{"compound": "tetragonal SnCo2Fe", "space_group": "P4/mmm", "expt.": "SnCo2Fe (Fm-3m): saturation moment per atom = 1.295 μB (film, 5 K, magnetometry)", "method": "LDA (VWN)", "net magnetization [μB per atom]": 1.3}
{"compound": "orthorhombic lithium metasilicate", "space_group": "Cmc2_1", "expt.": "volume = 9.84 Å³/atom (diffraction)", "method": "r2SCAN", "cell volume per atom [A^3/atom]": 10}
{"compound": "orthorhombic CH4N2Se", "space_group": "Pmc2_1", "system": "on the lattice of CH4N2S", "method": "rVV10", "remark": "doubtful: a control may not isolate what it is meant to, or may not be quite as described", "reciprocal of the direction-averaged inverse hole effective mass [m_0]": 0.916}
{"compound": "V6MoFe", "space_group": "P4/mmm", "system": "+0.8% biaxial strain in the (001) plane", "method": "r2SCAN", "out-of-plane strain ε_⊥ for the (001) orientation [%]": -0.692}
{"compound": "orthorhombic Ti2PbCaO6", "space_group": "Amm2", "method": "MACE-MPA-0 (machine-learned potential)", "enthalpy of formation [eV atom⁻¹]": -2.9}
{"compound": "hexagonal Sn3Co2Zr3", "space_group": "P-62m", "method": "PET-OMat-S (machine-learned potential)", "remark": "without LO-TO splitting", "top zone-centre optical mode [cm⁻¹]": 197}
{"compound": "C14 Cr2Ti", "method": "vdW-DF3-opt1", "theoretical E_gap [eV]": 0.0}
{"compound": "trigonal AlGa4InN6", "space_group": "P3", "method": "HSE06+BSE", "R at 589 nm [%]": 18.36, "n(589 nm)": 2.500}
{"compound": "orthorhombic Ta2NaKO6", "space_group": "Amm2", "system": "+3% biaxial strain in the (001) plane", "method": "PBEsol", "lowest optical-branch frequency at the BZ center (negative for an imaginary mode) [cm⁻¹]": -201.5, "mean electronic dielectric constant ε_∞": 5.532, "polarization-averaged long-wavelength refractive index": 2.352}
{"compound": "In2Ga2Te3Se3", "space_group": "Cm", "method": "rev-vdW-DF2", "enthalpy of formation [eV atom⁻¹]": -0.4}
{"compound": "monoclinic NbTa2AsO10", "space_group": "Cm", "method": "PET-OMat-S (machine-learned potential)", "cell volume per atom [A^3/atom]": 13}
{"compound": "triclinic iodine trichloride", "space_group": "P-1", "system": "at 0.5 GPa", "method": "LDA", "theoretical E_gap [eV]": 1.5}
{"compound": "cubic GaNi2Mg", "space_group": "Fm-3m", "method": "PBEsol", "cell volume per atom [A^3/atom]": 12}
{"compound": "tetragonal Mo3Co5", "space_group": "P4/mmm", "method": "SevenNet-l3i5 (machine-learned potential)", "remark": "not the ground state; doubtful: it relaxed to a cell whose proportions differ from the given one's by over 8%", "Voigt–Reuss–Hill shear modulus [GPa]": 55.00, "E_VRH [GPa]": 154.1, "elastic stiffness c11 [GPa]": 267.7, "elastic stiffness c12 [GPa]": 255.0, "elastic stiffness c13 [GPa]": 216.1, "elastic stiffness c33 [GPa]": 454.1}
{"compound": "rhombohedral SnFeBiSrO6", "space_group": "R3", "system": "on the lattice of SrBiFeTiO6", "method": "r2SCAN", "net magnetization [μB per atom]": 0.5}
{"compound": "monoclinic In4SiS4", "space_group": "Cc", "system": "+2% uniaxial strain along [010]", "method": "r2SCAN", "theoretical E_gap [eV]": 0.8}
{"compound": "orthorhombic AlRu6Ti5", "space_group": "Immm", "method": "MACE-MPA-0 (machine-learned potential)", "Voigt–Reuss–Hill shear modulus [GPa]": 120.2, "E_VRH [GPa]": 308.8, "Poisson's ratio (Voigt–Reuss–Hill average)": 0.284, "polycrystalline longitudinal elastic wave velocity v_l [km/s]": 6.896, "polycrystalline transverse sound velocity [km/s]": 3.786, "Debye temperature from elastic constants [K]": 516.5}
{"compound": "Ni3In", "space_group": "P63/mmc", "system": "+1.5% biaxial strain in the (0001) plane", "method": "PBEsol", "net magnetization [μB per atom]": 0.1}
{"compound": "W3Co2Al3", "space_group": "P-62m", "method": "PBEsol+DMFT", "theoretical E_gap [eV]": 0.0}
{"compound": "trigonal HgPbS2", "space_group": "P3m1", "method": "HSE06@PBE", "theoretical E_gap [eV]": 1.4}
{"compound": "C10H18Br2N4S2Sn", "space_group": "P-1", "expt.": "volume = 11.75 Å³/atom (293 K, diffraction)", "method": "rVV10", "cell volume per atom [A^3/atom]": 11}
{"compound": "tetragonal Zn4SSeTe2", "space_group": "P-4m2", "method": "SevenNet-l3i5 (machine-learned potential)", "cell volume per atom [A^3/atom]": 26}
{"compound": "tetragonal CdZn7Ba2", "space_group": "P-4m2", "system": "+1% uniaxial strain along [110]", "method": "r2SCAN", "N(E) within ~0.2 eV of E_F [states/eV per atom]": 0.667, "ΔE vs. the undeformed cell [meV/atom]": -0.042, "uniaxial stress (+ tensile, − compressive) [GPa]": 0.013}
{"compound": "tetragonal PdSi3P4", "space_group": "I-42m", "method": "SevenNet-l3i5 (machine-learned potential)", "cell volume per atom [A^3/atom]": 19}
{"compound": "trigonal Bi2TiHf3As2", "space_group": "P3m1", "method": "r2SCAN", "elastic stiffness c33 [GPa]": 177.0, "elastic stiffness c44 [GPa]": 98.37, "Poisson's ratio (Voigt–Reuss–Hill average)": 0.272, "polycrystalline longitudinal elastic wave velocity v_l [km/s]": 4.150, "polycrystalline transverse sound velocity [km/s]": 2.322, "Debye temperature from elastic constants [K]": 275.5}
{"compound": "Mg2CuAs2O8", "space_group": "P-1", "method": "PET-OMat-S (machine-learned potential)", "remark": "without LO-TO splitting", "top zone-centre optical mode [cm⁻¹]": 850}
{"compound": "WMo2Se6", "space_group": "P-6m2", "system": "+3% biaxial strain in the (0001) plane", "method": "GFN1-xTB (tight binding)", "remark": "doubtful: it relaxed to a cell whose proportions differ from the given one's by over 8%", "cell volume per atom [A^3/atom]": 21}
{"compound": "hexagonal ReTaGe", "space_group": "P-62m", "method": "LDA", "N(E) within ~0.2 eV of E_F [states/eV per atom]": 0.543}
{"compound": "trigonal B6PBi3Sb2", "space_group": "P3m1", "method": "GAM", "enthalpy of formation [eV atom⁻¹]": 0.8}
{"compound": "Hf3Rh", "space_group": "Cmcm", "method": "PBEsol", "enthalpy of formation [eV atom⁻¹]": -0.3}
{"compound": "triclinic Li2NaCs2Br5", "space_group": "P-1", "method": "LDA", "remark": "doubtful: it includes the strain energy of another functional's geometry", "enthalpy of formation [eV atom⁻¹]": -2.1}
{"compound": "rhombohedral Mn2Cl2BrI", "space_group": "R3m", "system": "+1% uniaxial strain along [0001]", "method": "SCAN+rVV10", "net magnetization [μB per atom]": 1.7}